Q: What does GW (G0W0@HSE06) give for TlBiTe₂ (R3m, no. 160)?
A: The calculated band gap is 1.07 eV.

Q: What does LDA give for NaLiSn₂Br₆ (R3, no. 146)?
A: The average electron effective mass is 0.87 m_e.

Q: What does PBEsol give for CaIn₂Te₄ (I-4, no. 82)?
A: The elastic stiffness constant C13 is 16.04 GPa, the elastic stiffness constant C33 is 11.83 GPa, the elastic stiffness constant C44 is 8.12 GPa, the Hill-averaged Poisson ratio is 0.342, the polycrystalline P-wave velocity is 2.175 km s⁻¹ and the polycrystalline transverse sound velocity is 1.065 km s⁻¹.

Task: estimate the r2SCAN result for Sr₂OTe (P4/nmm, no. 129) (remark: without LO-TO splitting).
Answer: highest Γ-point phonon frequency 397 cm^-1

Task: estimate the evGW0@r2SCAN result for Ga₂SeTe₂ (Cc, no. 9) (-1.5% biaxial strain in the (010) plane).
Answer: calculated Eg (direct) 2.177 eV
In experiments on unstrained Ga2SeTe2 (defect zincblende, vacancies without long-range order, F-43m), the band gap is 1.27 eV (optical transmission and reflectance).

Q: What does r2SCAN give for ZrTa₂Nb₃ (P4/mmm, no. 123) (remark: doubtful)?
A: The room-temperature resistivity is 50.0 uOhm cm.

Q: What does PBEsol give for Ga₂Te₅ (I4/m, no. 87)?
A: The mean atomic volume is 30.1 Å³ per atom.

Task: estimate the LDA result for GaAl₂As₃ (I-4m2, no. 119) (+2.4% biaxial strain in the (110) plane, other dimensions held).
Answer: E_strain 12.92 meV per atom and average in-plane stress (tensile positive) 3.690 GPa

Q: What does MACE-MPA-0 (machine-learned potential) give for MgSn2Sb2 (Cmc21)?
A: The formation energy per atom is -0.05 eV/atom.

Q: What does PBEsol give for TaAu (Pmmn, no. 59)?
A: The formation energy per atom is -0.13 eV/atom.

Q: What does rigid-ion Morse (force field) give for Ba₂Sc₂O₅ (P4/mmm, no. 123) (at 6 GPa)?
A: The lowest optical-branch frequency at the BZ center (negative for an imaginary mode) is 90.17 cm^-1.

Task: estimate the r2SCAN+SOC result for LaNiO3 (R-3c).
Answer: mean density of states in a window of roughly ±0.4 eV centred on EF 0.121 states/eV per atom, highest spin moment of any atom 0.991 Bohr magnetons and maximum absolute site-resolved orbital moment m_orb 0.045 Bohr magnetons

Q: What does PET-OMat-S (machine-learned potential) give for MgZnSSe (P6₃mc, no. 186) (at 4 GPa)?
A: The mean atomic volume is 22.0 Å³ per atom.

Task: estimate the BEEF-vdW result for HgO₂ (Pa-3, no. 205) (at 10 GPa) (remark: without LO-TO splitting).
Answer: highest Γ-point phonon frequency 794 cm^-1

Q: What does PBEsol give for Rb₂PdF₅ (P4/mmm, no. 123) (+2.4% biaxial strain in the (100) plane, other dimensions held) (remark: without LO-TO splitting)?
A: The highest Γ-point phonon frequency is 537 cm^-1.

Q: What does HSE06 give for SrIrRhS₆ (P312, no. 149) (remark: without LO-TO splitting)?
A: The highest Γ-point phonon frequency is 359 cm^-1.

Task: estimate the r2SCAN result for fcc Cu (-2% uniaxial strain along [001]).
Answer: mean density of states in a window of roughly ±0.2 eV centred on EF 0.285 states/eV per atom, mean magnitude of the group velocity on the Fermi surface 11.41 10⁵ m/s, Drude plasma energy ħω_p averaged over directions 9.281 eV, unscreened plasma energy in the basal plane 9.293 eV, intraband plasma frequency ωp (E ∥ c) 9.257 eV and product of resistivity and electron mean free path, averaged over directions 6.554 10⁻¹⁶ Ω m²
When unstrained Cu (Fm-3m) is measured, the plasma energy is 8.8 eV (Drude fit to optical data), the plasma energy is 9.3 eV (bulk, Drude parameter) and the plasma energy is 9.3 eV (optical constants).

Task: estimate the HSE06 result for WInO₄ (Cmmm, no. 65) (+3% biaxial strain in the (001) plane) (remark: doubtful: the k-mesh, or the interpolation on it, may be too coarse).
Answer: mean density of states in a window of roughly ±0.2 eV centred on EF 0.076 states/eV per atom

Task: estimate the r2SCAN result for wurtzite InAs (P63mc) (-1.5% biaxial strain in the (0001) plane).
Answer: calculated Eg (direct) 0.169 eV
In experiments on InAs (wurtzite, P63mc), the band gap is 0.44 eV (nanostructure, 300 K, polarized photocurrent spectroscopy).

Task: estimate the PBEsol result for BeHg₂S₃ (Imm2, no. 44).
Answer: hole effective mass mh* harmonically averaged over directions 0.218 m_e, G_VRH 24.96 GPa, E_VRH 66.84 GPa, Hill-averaged Poisson ratio 0.339 and polycrystalline P-wave velocity 3.906 km s⁻¹

Q: What does PBEsol give for Pb2Ge2STe3 (R3m) (+2.4% biaxial strain in the (0001) plane)?
A: The lowest optical-branch frequency at the BZ center (negative for an imaginary mode) is -45.00 cm^-1.

Q: What does r2SCAN+D3(BJ) give for 6H-SiC (P6₃mc, no. 186) (+3% biaxial strain in the (11-20) plane)?
A: The lowest optical-branch frequency at the BZ center (negative for an imaginary mode) is 143.2 cm^-1, the average ε∞ is 6.749 and the static refractive index n(0) averaged over directions is 2.598.
Experimentally, unstrained SiC (6H, P63mc) has an electronic permittivity of 6.7 (300 K) and a refractive index of 2.7.

Task: estimate the HSE06 result for RbPBr6 (C2/m) (-1.5% biaxial strain in the (001) plane).
Answer: unit cell dimension a 11.01 angstrom, b-axis lattice constant 7.910 angstrom, lattice parameter c 8.413 angstrom, mass per unit volume 3.383 g/cm^3, average nearest-neighbour interatomic distance 2.505 angstrom and shortest Br nearest-neighbour distance 2.321 angstrom

Task: estimate the LDA result for AlB2-type ZrB₂ (+1% biaxial strain in the (10-10) plane).
Answer: calculated band gap 0.00 eV